Compound, Symmetry, Case, lab value, Method, Remark, Result
Fe3TiO6, P1, -, -, r2SCAN+U, -, volume 10.4 Å³/atom
Pt2LaSi, Cmcm, compare: mixture, -, LDA, -, volume in LDA 19.05 Å³ per atom; formation energy in LDA -1.151 eV per atom
MoRuBr6, P42/m, -, -, r2SCAN+rVV10, the magnetic order is undecided, net magnetic moment 0.25 μB/atom
Bi2Sb2Te3, R-3m, -, -, PBE, -, volume 34.4 Å³/atom
GaZnCsF6, Imma, -, -, PBE, -, net magnetic moment 0.00 μB/atom
AuUSi, P-6m2, -, -, r2SCAN, -, formation energy -0.49 eV/atom
HfTbF7, Imma, -, -, PBE, -, volume 21.5 Å³/atom
GaBe2CuTe4, I-42m, -, -, r2SCAN+rVV10, -, formation energy -0.37 eV/atom
Ni2KS2, I4/mmm, -, -, PBE, -, density 3.96 g/cm³; energy above competing phases 52 meV/atom; cohesive energy 3.91 eV/atom; states at Fermi level 0.95 per eV per atom
BeSiN2, Pmc21, -, "BeSiN2 (wurtzite, P63mc): density = 3.24 g/cm³ (X-ray density)", r2SCAN, -, density 3.26 g/cm³; cohesive energy 5.91 eV/atom
SnScNaF6, C2/c, -, -, r2SCAN, -, formation energy -3.32 eV/atom
CsAuSb, C2/m, -, -, r2SCAN, -, formation energy -0.54 eV/atom
Sr2CdUO6, P21/c, -, -, r2SCAN, -, net magnetic moment 0.00 μB/atom
Fe2CoAl2, I4/mmm, -, -, r2SCAN, -, density 6.19 g/cm³; energy above competing phases 40 meV/atom; cohesive energy 4.56 eV/atom; states at Fermi level 0.55 per eV per atom
NiAg2F8, P-1, -, -, r2SCAN+U, -, largest atomic moment 1.70 μB; magnetisation 0.00 T; lead of parallel spins over the best other order -3.8 meV per magnetic atom
YScS3, Pnma, -, -, HSEsol, -, calculated band gap 2.62 eV
Fe2Se3, Pmmn, -, -, HSE06, -, calculated band gap 1.48 eV
Lu2O6, P63/mmc, -, -, HSE06, -, calculated band gap 4.49 eV
BiIrTe, P213, -, -, r2SCAN, -, bulk modulus 120 GPa
LiSiON, Pna21, -, -, HSE06, -, calculated least direct gap 6.13 eV
TaRbF6, R-3, -, -, r2SCAN+rVV10, -, density 5.13 g/cm³; energy above competing phases -60 meV/atom; cohesive energy 5.36 eV/atom
BeF2, I4/mcm, -, -, HSE06, -, calculated band gap 10.89 eV
Mn3Ag2Cl8, R-3m, -, -, a test of r2SCAN+U's magnetic order (no splitting calculated), -, mean altermagnetic splitting in HSE06 0.000 eV
AuFeRb2F6, Fm-3m, -, -, r2SCAN+U, -, calculated least direct gap 1.58 eV
NiRb2I4, P4/mmm, -, -, r2SCAN+rVV10, -, volume 43.4 Å³/atom
δ-Ni3Sb, -, -, -, PBE, -, calculated band gap 0.00 eV
TcMnO3, Pnma, -, -, HSE06, -, volume 10.6 Å³/atom
WLiKO4, P63, -, -, HSE06, -, calculated least direct gap 6.20 eV; density 3.85 g/cm³; energy above competing phases 12 meV/atom
Cu2RbI3, Cmcm, -, -, HSEsol, -, calculated band gap 3.46 eV
MgGe2F6, C2/c, -, -, r2SCAN, -, calculated least direct gap 5.32 eV
K2S3, Cmc21, -, volume = 27.08 Å³/atom (diffraction), PBE, -, volume 28.5 Å³/atom
SnLaLiP2, Pnma, -, -, r2SCAN, -, volume 24.5 Å³/atom